MACE-MPA-0 (machine-learned potential) gives Be3Al (P-6m2) (remark: doubtful: it relaxed to a cell whose proportions differ from the given one's by over 8%) a volume of 10.2 Å³/atom.
DFT-LDA gives NbTe2 (P63/mmc) a volume of 24.7 Å³/atom. Experiment gives NbTe2 (C2/m) a volume of 26.20 Å³/atom (diffraction).
SCAN gives orthorhombic PtCuAl (Fmmm, #69) a volume of 15.4 Å³/atom.
PBE+D3(BJ) gives trigonal ordered Hf0.8Zr0.2Se2 (P-3m1, #164) ((0001) biaxial strain, ε = -1.2%) a volume of 23.8 Å³/atom.
DFT (PBEsol) gives Cs2AgAlCl6 (Fm-3m) a volume of 25.7 Å³/atom.
PBE+U predicts that tetragonal K3MgCo2F9 (P4/mmm, #123) has a volume of 13.7 Å³/atom.
PET-OMat-S (machine-learned potential) gives Li2InPTe (P4/mmm) a volume of 22.0 Å³/atom.
PET-MAD-S 1.6 (machine-learned potential) predicts that Hf (P6/mmm) has a volume of 22.0 Å³/atom. In the lab, Hf (P63/mmc) shows a volume of 22.38 Å³/atom (diffraction).
PBE+D3(BJ) gives trigonal ordered Ga0.625Al0.375Se (P3m1, #156) ((0001) biaxial strain, ε = +1%) a volume of 24.9 Å³/atom.
PET-MAD-S 1.6 (machine-learned potential) gives rhombohedral Al4C2Sn (R3m, #160) a volume of 15.1 Å³/atom.
DFT (PBEsol) gives cubic Be4TeO7 (F-43m, #216) (pressure: 6 GPa) a volume of 8.9 Å³/atom. Experiment gives Be4TeO7 (F-43m) at ambient pressure a volume of 9.06 Å³/atom (diffraction).
MACE-MPA-0 (machine-learned potential) gives TaGeSi (P3212) (+1% biaxial strain in the (11-20) plane) a volume of 15.4 Å³/atom.
DFT (PBEsol) predicts that tetragonal ErVO4 (I-4m2, #119) has a volume of 13.0 Å³/atom. Experimentally, ErVO4 (I41/amd) has a volume of 13.17 Å³/atom (diffraction).
PET-OMat-S (machine-learned potential) predicts that orthorhombic W2RhCo5 (Amm2, #38) ((100) biaxial strain, ε = +2%) has a volume of 12.4 Å³/atom.
DFT (PBE) predicts that rhombohedral Ru3Co2Ga5 (R-3m, #166) ((0001) biaxial strain, ε = -1.5%) has a volume of 13.0 Å³/atom.
DFT (PBE) gives NbW (Cmmm) a volume of 16.9 Å³/atom.
PET-OMAD-S (machine-learned potential) gives rhombohedral CdGePAs (R3m, #160) (-1% [0001] uniaxial strain) a volume of 24.0 Å³/atom.
DFT (r2SCAN) gives gray tin (Sn) a volume of 35.4 Å³/atom. When it is measured, the volume is 34.19 Å³/atom (diffraction).
RPBE predicts that tetragonal CuO (P42/mmc, #131) has a volume of 11.6 Å³/atom. Measurements on CuO (C2/c) find a volume of 10.13 Å³/atom (diffraction).
DFT (PBE) predicts that rhombohedral BiRuSc2O6 (R3, #146) has a volume of 12.8 Å³/atom.
PET-OMat-S (machine-learned potential) gives monoclinic Ti3Se2O4 (C2, #5) ((001) biaxial strain, ε = +3%) a volume of 26.1 Å³/atom.
PBE+U predicts that cubic LiEu4B3N6 (Im-3m, #229) has a volume of 14.7 Å³/atom. As measured, it has a volume of 14.62 Å³/atom (diffraction).
SevenNet-l3i5 (machine-learned potential) gives orthorhombic ordered Hf0.25Ti0.75Si (Pmmm, #47) ((001) biaxial strain, ε = +4.5%) a volume of 16.0 Å³/atom.
DFT (PBEsol) gives orthorhombic ordered Ti0.25Hf0.5Zr0.25Si (Pmmm, #47) a volume of 16.4 Å³/atom.
DFT (r2SCAN) gives orthorhombic TiSnSe4 (Imma, #74) a volume of 25.3 Å³/atom.
PET-OMAD-S (machine-learned potential) gives chalcopyrite CuGaTe2 a volume of 26.9 Å³/atom.
DFT (PBEsol) predicts that post-perovskite MgGeO3 (Cmcm) has a volume of 9.2 Å³/atom. Experimentally, MgGeO3 (C2/c) has a volume of 10.88 Å³/atom (293 K, diffraction).
GFN1-xTB (tight binding) predicts that monoclinic ordered Ga0.8Al0.2P0.6As0.4 (Cm, #8) has a volume of 22.7 Å³/atom.
rev-vdW-DF2 predicts that hexagonal ordered Ge0.5Sn0.5Se0.5Te0.5 (P-6m2, #187) has a volume of 34.0 Å³/atom.
SevenNet-0 (machine-learned potential) gives Co2Pd3Ni3Ge8 (Pm) (+0.8% biaxial strain in the (100) plane) a volume of 14.6 Å³/atom.
MACE-MPA-0 (machine-learned potential) gives cubic RbCl (Pm-3m, #221) ((110) biaxial strain, ε = -1.2%) a volume of 31.2 Å³/atom. Experimentally, unstrained RbCl (Fm-3m) has a volume of 35.60 Å³/atom (diffraction).
MACE-MPA-0 (machine-learned potential) predicts that monoclinic Pb2LaNbO6 (C2/m, #12) ((010) biaxial strain, ε = +1%) has a volume of 16.1 Å³/atom.